Computed values

We ran PET-MAD-S 1.6 (machine-learned potential) on Cs2SiF6 (Fm-3m, No. 225) and found that its volume is 19 Å³/atom. Measurements on Cs2SiF6 (Fm-3m) find a volume of 19.52 Å³/atom (diffraction).

When TaGe2 (Pnma, No. 62) (+1.5% uniaxial deformation along [100], cell otherwise fixed) is calculated with r2SCAN, the density of states within about 0.4 eV of the Fermi level is 0.433 states/eV per atom, the energy relative to the unstrained cell is 3.123 meV/atom and the uniaxial stress, positive in tension is 4.003 GPa.

When AgAlS2 (R-3m, No. 166) is calculated with DD-r²SCANH+SOC, the calculated band gap is 3.1 eV. Measurements on AgAlS2 (I-42d) find a band gap of 3.13 eV (single crystal, room-temperature gap).

When Ba2AgAuIn (Imm2, No. 44) is calculated with LDA (remark: doubtful: it includes the strain energy of another functional's geometry), the formation energy is -0.5 eV/atom.